Computed values

1. CdGePb2O4 (I4mm): rVV10 formation enthalpy -1.09 eV atom⁻¹
2. Sr2TiSnO6 (P4/mmm), +1% uniaxial strain along [100]: rigid-ion Morse (force field) V/N 12.8 Å³ per atom
3. BiTe (P6$_3$/mmc, No. 194): DFT (LDA) (remark: doubtful: it includes the strain energy of another functional's geometry) relative energy vs. the P$\bar{3}$m1 polymorph 368.2 meV per atom
4. delta′-NbN (P63/mmc), started as NiAs type: DFT-r2SCAN V/N 10.8 Å³ per atom; vs experimental value: volume = 10.55 Å³/atom (diffraction)
5. ScAuH₄ (Cmmm, No. 65): SevenNet-0 (machine-learned potential) (remark: doubtful: it includes the strain energy of another functional's geometry) formation enthalpy -0.09 eV atom⁻¹
6. ZrWSiN (R3m): DFT-PBE density of states N(E) averaged over approximately E$_F$ ± 0.2 eV 0.610 states/eV per atom, average electron speed at the Fermi level 3.547 10⁵ m/s
7. ordered In$_{0.75}$Ga$_{0.25}$S (I$\bar{4}$2m, No. 121): DFT (LDA) (remark: doubtful: it includes the strain energy of another functional's geometry) formation enthalpy -0.55 eV atom⁻¹
8. Mg3CdO4 (Pm-3m), -1% biaxial strain in the (111) plane: AM05 strain energy 2.322 meV per atom, average in-plane stress (σ$_{xx}$ + σ$_{yy}$)/2 (tensile > 0) -3.291 GPa
9. ordered Sc$_{0.5}$Ga$_{0.5}$N (P3m1, No. 156): DFT-PBEsol mass per unit volume 4.633 g cm⁻³, mean NN distance 1.984 Å, unit cell dimension a 3.359 Å, length of lattice vector c 5.236 Å, mean Sc-site bond distance (CN = 4) 2.060 Å
10. ReBaO$_3$ (P6$_3$mc, No. 186), under biaxial strain of +1% in the (0001) plane: DFT-PBEsol V/N 15.6 Å³ per atom
11. ordered SnS$_{0.5}$Se$_{0.5}$ (R$\bar{3}$m, No. 166): DFT-PBE formation enthalpy -0.43 eV atom⁻¹
12. Co4ZrC4 (P42/nmc): DFT-PBE formation enthalpy 0.17 eV atom⁻¹
13. WC-type TaC: DFT-PBE lowest zone-center optical phonon frequency (negative if imaginary) 490.0 cm-1
14. Al4P2AsSb (Pmm2), -3% biaxial strain in the (010) plane, other dimensions held: DFT-PBEsol strain energy 24.49 meV per atom, average in-plane stress (σ$_{xx}$ + σ$_{yy}$)/2 (tensile > 0) -5.914 GPa
15. ordered PbGe$_{0.5}$Sn$_{0.5}$ (P$\bar{4}$m2, No. 115): DFT-PBEsol (remark: without LO-TO splitting) highest phonon wavenumber at q = 0 (without LO–TO splitting) 173 cm-1
16. Zn$_2$MgS$_3$ (P3m1, No. 156): revPBE theoretical band gap 2.48 eV
17. Co$_7$W (P4/mmm, No. 123): SevenNet-l3i5 (machine-learned potential) G$_{VRH}$ 94.56 GPa, Hill Young's modulus E$_H$ 247.3 GPa, elastic stiffness coefficient c$_{11}$ 282.8 GPa, elastic stiffness coefficient c$_{12}$ 179.0 GPa, elastic stiffness coefficient c$_{13}$ 184.1 GPa, elastic stiffness coefficient c$_{33}$ 270.3 GPa
18. CsCl-type AlRu, under biaxial strain of +1.5% in the (111) plane: PET-MAD-S 1.6 (machine-learned potential) (remark: without LO-TO splitting) highest phonon wavenumber at q = 0 (without LO–TO splitting) 330 cm-1
19. LaTe$_3$, ultrathin sheet: DFT-r2SCAN density of states N(E) averaged over approximately E$_F$ ± 0.2 eV 0.562 states/eV per atom
20. Al$_2$B$_4$N$_5$P (Amm2, No. 38): rev-vdW-DF2 formation enthalpy -0.61 eV atom⁻¹
21. FeCaO$_2$ (P4/mmm, No. 123): WC V/N 11.5 Å³ per atom; vs experimental value: volume = 12.69 Å³/atom (diffraction)
22. WC-type MoN (P$\bar{6}$m2, No. 187), under uniaxial strain of +1% in the [1$\bar{1}$00] direction: PET-MAD-S 1.6 (machine-learned potential) strain energy 0.986 meV per atom, uniaxial stress σ (positive in tension) 3.148 GPa
23. Bi$_2$MnSe$_4$ (C2/m, No. 12), (001) plane strained biaxially by -1.5%, remaining dimensions unchanged: DFT-PBE net spin moment 0.71 μ_B/atom
24. α-PbF$_2$, under biaxial strain of +1.2% in the (001) plane: DFT-PBEsol m$_e$* 0.85 m0
25. Nb$_2$O$_5$ (Pmm2, No. 25), under biaxial strain of +4.5% in the (001) plane: PET-MAD-S 1.6 (machine-learned potential) strain energy 46.66 meV per atom, average in-plane stress (σ$_{xx}$ + σ$_{yy}$)/2 (tensile > 0) 13.32 GPa
26. marcasite-type OsP$_2$, under uniaxial strain of -0.8% in the [010] direction: DFT-PBE (remark: without LO-TO splitting) highest phonon wavenumber at q = 0 (without LO–TO splitting) 530 cm-1
27. WZnBa$_2$O$_6$ (Fm$\bar{3}$m, No. 225), +2.4% [110] uniaxial strain, lateral dimensions fixed: DFT-PBEsol mean NN distance 2.139 Å, shortest bond length from O to its first coordination sphere 1.935 Å, maximum first-shell bond length around oxygen 2.156 Å
28. rock-salt NaCl (Fm-3m): DFT-PBE theoretical band gap 4.96 eV; vs experimental value: band gap = 9.0 eV (approximate value)
29. ordered In$_{0.4}$Ga$_{0.6}$As (C2, No. 5): DFT-PBE lowest zone-center optical phonon frequency (negative if imaginary) 66.72 cm-1
30. Ag$_2$PtH$_2$ (Immm, No. 71): PET-MAD-S 1.6 (machine-learned potential) V/N 11.9 Å³ per atom
31. ordered Si$_{0.5}$Sn$_{0.5}$ (Fm$\bar{3}$m, No. 225): DFT-r2SCAN mass per unit volume 5.502 g cm⁻³, mean NN distance 2.808 Å, unit cell dimension a 5.617 Å, shortest distance between tin and a neighbouring atom 2.808 Å
32. Al$_9$NbZr$_2$ (C2/m, No. 12): SCAN density of states N(E) averaged over approximately E$_F$ ± 0.4 eV 0.288 states/eV per atom